Compound, Space group, Case, experiment, Method, Theoretical E_g [eV]
B20 CoSi, P213, -, -, RPBE, 0.00
TaW, Cmmm, "(010) surface, 9.3 Å film", -, RPBE, 0.00
TaVCaSrO6, Pmmm, -, -, GGA-PBE, 0.00
Ni2SbTe2 (11-20) surface, P6_3/mmc, film thickness 5.8 Å, -, GGA-PBE, 0.00
MgZnCl4, P2/m, "sheet, 1 layer", -, GLLB-SC, 7.20
Cd5Se4Te, F222, -, "CdSe0.8Te0.2 (alloy, P63mc): band gap 1.56 eV (film, optical absorption)", HSE06@PBE, 1.05
4H-Ag (0001) surface, -, film thickness 16.3 Å, "bulk Ag (Fm-3m): band gap 0 eV (a metal, no gap)", PBE+D2, 0.00
LiGaS2, Pmn21, "(100) surface, 9.5 Å film", "bulk LiGaS2 (Pna21): band gap 3.93 eV (300 K, optical absorption)", LDA, 2.37
YCl3, C2/m, "sheet, 1 layer", -, r²SCAN+D3(BJ), 5.59
GeSi2N4 (010) surface, P2_1/m, film thickness 7.4 Å, -, HSE06@PBE, 2.25
ordered Ba0.5Sr0.5TiO3, Fm-3m, -, "Ba0.5Sr0.5TiO3 (alloy, Pm-3m): optical gap 3.05 eV (film, spin-coated at 5500 rpm on Si, annealed at 850 C, Tauc plot from reflectance)", r²SCAN, 2.19
In, Im-3m, "(111) surface, 18.7 Å film", "bulk In (I4/mmm): band gap 0 eV (a metal, no gap)", r²SCAN+rVV10, 0.00
rhombohedral MoS2, -, "2D slab, 4-layer-thick film", -, PBE+D3(BJ), 0.88
ordered ZnIn0.5Al1.5O4, Cm, -, -, HSE06@PBE, 3.91
SnSi5, P3m1, "(11-20) surface, 4.0 Å film, hydrogen-capped", -, HSEsol, 2.73
GaAl5P2As3Sb, Cm, -, -, GW (G₀W₀@PBE), 1.64
ordered W0.5Mo0.5O3, Amm2, -, -, HSE06@PBE, 1.81
ZrHf2Se3Te3, Cm, "2D slab, layer count 1", -, r²SCAN, 0.00
beta-Ge3N4 (0001) surface, P6_3/m, film thickness 7.8 Å, -, PBE+D3(BJ), 0.66
ordered AgAl0.5Ga0.5Te2, I-4, -, -, HSE06@PBE, 1.34
HgP4 (010) surface, P2_1/c, film thickness 13.0 Å, -, HSE06@PBE, 1.03
ordered ZnS0.5Se0.5 (11-20) surface, P3m1, film thickness 5.9 Å, -, HSE06@PBE, 3.45
Ge2N2O, Cmc2_1, -, -, PBE0@PBE, 4.83
YAgPb, P-62m, "(10-10) surface, 19.6 Å film", -, LDA, 0.00